DFT results

SnSSe in P2/m
functional: DFT (LDA)
computed smallest direct gap: 0.868 eV

cubic Rb3Bi in Fm-3m, (110) surface, 6.3 Å film
functional: DFT (r2SCAN)
computed smallest direct gap: 0.216 eV

t-HfO2, (1 0 1) surface, 14.6 Å thick layer
functional: DFT (LDA)
computed smallest direct gap: 4.299 eV
observed: bulk HfO2 (phase not stated): smallest direct gap = 5.9 eV

ScBi3O6 in P21/c, (010) surface, 12.3 Å film
functional: HSE12s
remark: doubtful: the cell may not be fully relaxed
computed smallest direct gap: 3.532 eV

BeCd2ZnS4 in R3m, (11-20) surface, 3.8 Å film
functional: DFT (r2SCAN)
computed smallest direct gap: 3.081 eV

Sc2BiSbO8 in Cmmm
functional: HISS
computed smallest direct gap: 2.972 eV
directional harmonic mean hole mass ⟨1/m_h*⟩⁻¹: 1.613 m_e

B3 LiCl, (1 1 0) surface, 7.7 Å thick layer
functional: hybrid DFT (HSE06)
computed smallest direct gap: 7.178 eV
observed: bulk LiCl (Fm-3m): band gap = 9.5 eV (approximate, exciton absorption not clearly separated, optical absorption)

Cu2HfS3 in P21/m, (1 0 0) surface, 12.1 Å thick layer
functional: HSE12s+SOC
computed smallest direct gap: 1.588 eV

BeP2 in C2/c, (0 0 1) surface, 7.5 Å thick layer
functional: hybrid DFT (HSE06)
computed smallest direct gap: 1.444 eV

USbAsO6 in Cm, two-dimensional (2D) nanosheet, 2-layer
functional: HSE06+D3(BJ)
computed smallest direct gap: 2.732 eV

Zn3SSe2 in Cc
functional: HISS
computed smallest direct gap: 3.051 eV

Mg2CdSe3 in Cc, (0 1 0) surface, 19.0 Å thick layer
functional: hybrid DFT (HSE06)
computed smallest direct gap: 2.988 eV

Al2BAs3 in Imm2, (010) surface, 11.4 Å film
functional: hybrid DFT (HSE06)
computed smallest direct gap: 1.557 eV

KZrF5 in Immm
functional: DFT (r2SCAN)
computed smallest direct gap: 6.787 eV

CaMgS2, (001)-oriented film, ca. 8 Å thick, in the ordered crystal's own setting, outermost Mg sites occupied by Cd
functional: DFT (r2SCAN)
computed smallest direct gap: 2.817 eV

HfTiSe4 in Imma, (110) surface, 10.3 Å film
functional: GAM
computed smallest direct gap: 0.333 eV

Hg3STe2 in Imm2, (1 0 0) surface, 8.9 Å thick layer
functional: hybrid DFT (HSE06)
computed smallest direct gap: 1.431 eV

CsBr3 in Pnma, (0 1 0) surface, 16.4 Å thick layer
functional: HISS+SOC
computed smallest direct gap: 3.703 eV

RaAg2SiSe4 in I222, (1 0 0) surface, 10.3 Å thick layer
functional: hybrid DFT (HSE06)
remark: doubtful: the cells may differ in a second way, such as a distortion that only some of them made, so their differences needn't come from the stated change
computed smallest direct gap: 1.618 eV

InAlSe2 in C2/c, (001) surface, 22.1 Å film
functional: HSEsol
computed smallest direct gap: 1.527 eV

RhTeBr in P3m1, two-dimensional (2D) nanosheet, 2-layer
functional: rVV10
computed smallest direct gap: 0.762 eV

InGa4PAs4 in R3m, (11-20) surface, 4.0 Å thick layer
functional: DFT (PBEsol)
computed smallest direct gap: 1.734 eV

RbGeF2Cl in P21/m
functional: hybrid DFT (HSE06)
computed smallest direct gap: 4.832 eV

IrAsTe, (010)-oriented film, slab thickness of about 12 Å
functional: HISS
computed smallest direct gap: 1.443 eV

CaF2 in Fm-3m, (311) surface, 21.2 Å film
functional: r²SCAN+D4
computed smallest direct gap: 6.632 eV
observed: bulk CaF2 (Fm-3m): smallest direct gap = 12.1 eV (far-UV reflectance)

La2PAs in R-3m, (11-20) surface, 4.3 Å thick layer
functional: HSEsol
computed smallest direct gap: 1.589 eV

HfTaSi2C4 in P3m1, (11-20) surface, 6.5 Å film
functional: r²SCAN+SOC
computed smallest direct gap: 0.927 eV

Bi3PS3 in P21/m, (010) surface, 8.1 Å film
functional: hybrid DFT (HSE06)
computed smallest direct gap: 1.159 eV

ScZrTaO6 in P42nm
functional: hybrid DFT (HSE06)
computed smallest direct gap: 5.118 eV

CsRb4F5 in C2/m
functional: DFT (PBEsol)
computed smallest direct gap: 5.680 eV

K4ZnSb2 in R-3m, (11-20) surface, 5.9 Å thick layer
functional: hybrid DFT (HSE06)
computed smallest direct gap: 1.234 eV

CaGeO3 perovskite in Pnma, (0 0 1) surface, 7.9 Å thick layer
functional: hybrid DFT (HSE06)
computed smallest direct gap: 3.175 eV